DFT results

| Formula | Space group | Case | Theory | Result | expt. |
|---|---|---|---|---|---|
| ordered Sn0.5Si0.5O2 | Cmmm | - | PBEsol | unit cell dimension a 6.275 Å; b-axis lattice constant 6.437 Å; c-axis lattice parameter 2.956 Å; crystallographic density Dx 5.862 g/cm³; mean distance to the closest neighbouring atom 1.839 Å; distance from oxygen to the closest atom in its first coordination shell 1.761 Å | - |
| SbGaSe2Te | C2/m | biaxial ε∥ = +3%, (100) plane | r2SCAN+D3(BJ) | unit cell dimension a 18.70 Å; b-axis lattice constant 4.040 Å; c-axis lattice parameter 7.141 Å; crystallographic density Dx 5.909 g/cm³; mean distance to the closest neighbouring atom 2.708 Å; distance from selenium to the closest atom in its first coordination shell 2.563 Å | - |
| tetragonal PbTiO3 | P4mm | - | rev-vdW-DF2 | unit cell dimension a 3.901 Å; c-axis lattice parameter 4.208 Å; crystallographic density Dx 7.860 g/cm³; mean distance to the closest neighbouring atom 2.013 Å | a = 3.904, c = 4.152 Å (tetragonal perovskite, 300 K), density = 7.94 g/cm³ |
| MgNi3O4 | R-3m | - | PBEsol | unit cell dimension a 5.854 Å; c-axis lattice parameter 7.145 Å; crystallographic density Dx 6.211 g/cm³; mean distance to the closest neighbouring atom 2.067 Å; distance from nickel to the closest atom in its first coordination shell 2.067 Å; longest center-to-vertex distance in the Ni coordination polyhedron 2.067 Å | - |
| VGaC2 | P3m1 | - | PBE | unit cell dimension a 3.303 Å; c-axis lattice parameter 15.53 Å; crystallographic density Dx 4.912 g/cm³; mean distance to the closest neighbouring atom 1.919 Å; distance from carbon to the closest atom in its first coordination shell 1.832 Å; longest center-to-vertex distance in the C coordination polyhedron 2.138 Å | - |
| TiLa2BaO6 | R32 | - | PBE | unit cell dimension a 6.206 Å; c-axis lattice parameter 16.38 Å; crystallographic density Dx 5.096 g/cm³; mean distance to the closest neighbouring atom 2.113 Å | - |
| SnMgCSe | R3m | uniaxial strain ∥ [11-20]: -1.6% | PBEsol | unit cell dimension a 3.853 Å; c-axis lattice parameter 20.27 Å; crystallographic density Dx 4.526 g/cm³; mean distance to the closest neighbouring atom 2.244 Å; distance from tin to the closest atom in its first coordination shell 2.016 Å; longest center-to-vertex distance in the Sn coordination polyhedron 2.016 Å | - |
| SnNi5Dy | P6_3/mmc | - | PBE | unit cell dimension a 4.860 Å; c-axis lattice parameter 19.52 Å | - |
| CrVO3 | R3c | - | PBE+U | unit cell dimension a 5.099 Å; c-axis lattice parameter 13.97 Å | - |
| SnTiSi2O8 | P3 | P3-type order, 25% pairs of dissimilar atoms | PBE | unit cell dimension a 5.338 Å; c-axis lattice parameter 9.492 Å; crystallographic density Dx 2.486 g/cm³; mean distance to the closest neighbouring atom 1.712 Å | - |
| CuAl2-type CrSb2 | I4/mcm | AFM, alternating (001) planes | PBE | unit cell dimension a 6.550 Å; c-axis lattice parameter 5.978 Å; crystallographic density Dx 7.653 g/cm³; mean distance to the closest neighbouring atom 2.886 Å | CrSb2 (loellingite, Pnnm): density = 7.24 g/cm³ |
| La4PbSb2 | I-42d | +1.6% biaxial strain in the (001) plane | PBE | unit cell dimension a 9.932 Å; c-axis lattice parameter 9.694 Å; crystallographic density Dx 6.991 g/cm³; mean distance to the closest neighbouring atom 3.245 Å; distance from lanthanum to the closest atom in its first coordination shell 3.231 Å; longest center-to-vertex distance in the La coordination polyhedron 3.858 Å | - |
| Ga2AlPAs2 | P3m1 | -1.5% biaxial strain in the (11-20) plane | r2SCAN | unit cell dimension a 3.925 Å; c-axis lattice parameter 9.555 Å; crystallographic density Dx 4.471 g/cm³; mean distance to the closest neighbouring atom 2.385 Å; distance from gallium to the closest atom in its first coordination shell 2.349 Å; longest center-to-vertex distance in the Ga coordination polyhedron 2.428 Å | - |
| Sn4Ge7Si | P3m1 | - | r2SCAN | unit cell dimension a 4.201 Å; c-axis lattice parameter 20.83 Å; crystallographic density Dx 5.275 g/cm³; mean distance to the closest neighbouring atom 2.526 Å; distance from tin to the closest atom in its first coordination shell 2.588 Å; longest center-to-vertex distance in the Sn coordination polyhedron 2.836 Å | - |
| SnCaNa2O4 | C2/m | biaxial ε∥ = +0.8%, (010) plane | PBEsol | unit cell dimension a 11.22 Å; b-axis lattice constant 3.247 Å; c-axis lattice parameter 5.771 Å; crystallographic density Dx 4.315 g/cm³; mean distance to the closest neighbouring atom 2.202 Å; distance from oxygen to the closest atom in its first coordination shell 2.073 Å | - |
| CaFe4Sb12 | Im-3 | - | PBE | unit cell dimension a 9.195 Å | a = 9.171 Å (skutterudite) |
| AlGaCu3Ce | P2/m | - | LDA | unit cell dimension a 4.990 Å; b-axis lattice constant 4.095 Å; c-axis lattice parameter 5.068 Å; crystallographic density Dx 7.742 g/cm³; mean distance to the closest neighbouring atom 2.557 Å; conventional unit cell angle β 117.7 ° | - |
| CrN | I4/mmm | - | PBEsol | unit cell dimension a 2.884 Å; c-axis lattice parameter 4.059 Å; crystallographic density Dx 6.493 g/cm³; mean distance to the closest neighbouring atom 2.030 Å | CrN (NaCl type, Fm-3m): density = 6.1 g/cm³ (X-ray density, X-ray powder diffraction) |
| FeTiGe | Ima2 | - | PBE | unit cell dimension a 7.087 Å; b-axis lattice constant 10.94 Å; c-axis lattice parameter 6.390 Å | - |
| ordered Sr0.5Ca0.5TiO3 | I-42m | biaxial ε∥ = -3%, (001) plane | PBEsol | unit cell dimension a 5.245 Å; c-axis lattice parameter 7.982 Å; crystallographic density Dx 4.830 g/cm³; mean distance to the closest neighbouring atom 2.033 Å; distance from oxygen to the closest atom in its first coordination shell 1.906 Å; longest center-to-vertex distance in the O coordination polyhedron 1.996 Å | - |
| HfTiCN | P4/mmm | biaxial ε∥ = +0.5%, (001) plane | PBE | unit cell dimension a 3.153 Å; c-axis lattice parameter 4.494 Å; crystallographic density Dx 9.378 g/cm³; mean distance to the closest neighbouring atom 2.230 Å; distance from titanium to the closest atom in its first coordination shell 2.230 Å; longest center-to-vertex distance in the Ti coordination polyhedron 2.247 Å | - |
| Sn4Mn9Ba | I4/mcm | - | PBE | unit cell dimension a 8.808 Å; c-axis lattice parameter 12.76 Å | - |
| ZrCo6Ge6 | P6/mmm | - | PBE | unit cell dimension a 5.068 Å; c-axis lattice parameter 7.778 Å; crystallographic density Dx 8.451 g/cm³; mean distance to the closest neighbouring atom 2.458 Å; distance from germanium to the closest atom in its first coordination shell 2.432 Å; longest center-to-vertex distance in the Ge coordination polyhedron 2.644 Å | a = 5.061, c = 7.808 Å (diffraction), density = 8.45 g/cm³ |
| ordered In0.5Ga0.5S0.5Se0.5 | R3m | uniaxial strain ∥ [11-20]: -1.5% | r2SCAN+D3(BJ) | unit cell dimension a 3.802 Å; c-axis lattice parameter 24.39 Å; crystallographic density Dx 4.868 g/cm³; mean distance to the closest neighbouring atom 2.482 Å; distance from gallium to the closest atom in its first coordination shell 2.462 Å; longest center-to-vertex distance in the Ga coordination polyhedron 2.613 Å | - |
| Sc2TaNbO8 | P2 | - | PBEsol | unit cell dimension a 4.808 Å; b-axis lattice constant 5.673 Å; c-axis lattice parameter 5.091 Å; crystallographic density Dx 5.883 g/cm³; mean distance to the closest neighbouring atom 1.948 Å; conventional unit cell angle β 91.31 ° | - |
| L12 MnPt3 | Pm-3m | at 12 GPa | PBEsol | unit cell dimension a 3.817 Å; crystallographic density Dx 19.12 g/cm³; mean distance to the closest neighbouring atom 2.699 Å; distance from manganese to the closest atom in its first coordination shell 2.699 Å; longest center-to-vertex distance in the Mn coordination polyhedron 2.699 Å; volume change -4.202 % | MnPt3 (Pm-3m) at ambient pressure: a = 3.9 Å (diffraction) |
| WVSn2S8 | C2/m | -0.75% uniaxial strain along [010] | PBEsol | unit cell dimension a 12.30 Å; b-axis lattice constant 7.532 Å; c-axis lattice parameter 6.552 Å; crystallographic density Dx 4.667 g/cm³; mean distance to the closest neighbouring atom 2.397 Å; distance from tin to the closest atom in its first coordination shell 2.601 Å | - |
| D023 Al3Hf | I4/mmm | - | r2SCAN | unit cell dimension a 3.973 Å; c-axis lattice parameter 17.06 Å; crystallographic density Dx 6.401 g/cm³; mean distance to the closest neighbouring atom 2.810 Å; distance from aluminum to the closest atom in its first coordination shell 2.809 Å; longest center-to-vertex distance in the Al coordination polyhedron 2.985 Å | a = 3.988, c = 17.157 Å (diffraction), density = 6.31 g/cm³ (X-ray) |
| CdSnTe2 | P-6m2 | at 6 GPa | rev-vdW-DF2 | unit cell dimension a 3.762 Å; c-axis lattice parameter 18.49 Å; crystallographic density Dx 7.129 g/cm³; mean distance to the closest neighbouring atom 2.828 Å; distance from tin to the closest atom in its first coordination shell 2.903 Å; longest center-to-vertex distance in the Sn coordination polyhedron 2.903 Å | - |
| MoV6Ba4O16 | Fmm2 | - | PBE+U | unit cell dimension a 14.62 Å; b-axis lattice constant 14.62 Å; c-axis lattice parameter 10.33 Å | - |
| Au14GdCa2Sb | P3m1 | - | PBE+U | unit cell dimension a 5.557 Å; c-axis lattice parameter 13.87 Å | - |
| ordered Sn0.5Ge0.25Si0.25Te2 | Pmmm | - | r2SCAN | unit cell dimension a 4.239 Å; b-axis lattice constant 9.603 Å; c-axis lattice parameter 9.639 Å; crystallographic density Dx 5.751 g/cm³; mean distance to the closest neighbouring atom 2.813 Å | - |